How well do first-principles methods describe AgF2 (Pbca)?

Formation energy: experiment: -347.3 kJ/mol, or -1.1997 eV/atom (formation enthalpy, 298 K); -360.1 kJ/mol, or -1.244 eV per atom (formation enthalpy, at 298 K, from a thermochemical table); -354 kJ/mol, or -1.22 eV/atom (formation enthalpy, 298.15 K) | calculated: DFT (PBE) -1.139 eV/atom; hybrid DFT (HSE06) -1.172 eV/atom
Density: experiment: 5.942 g/cm³ (orthorhombic) | calculated: DFT (PBE) 5.25 g/cm³; hybrid DFT (HSE06) 5.51 g/cm³
Band gap: experiment: 2.2 eV (alpha-AgF2, ceramic, spectroscopic ellipsometry) | calculated: hybrid DFT (HSE06) 2.68 eV; DFT (PBE) 0.26 eV
Volume: experiment: 13.59 Å³/atom (diffraction); 13.80 Å³/atom (diffraction) | calculated: hybrid DFT (HSE06) 14.65 Å³/atom; DFT (PBE) 15.37 Å³/atom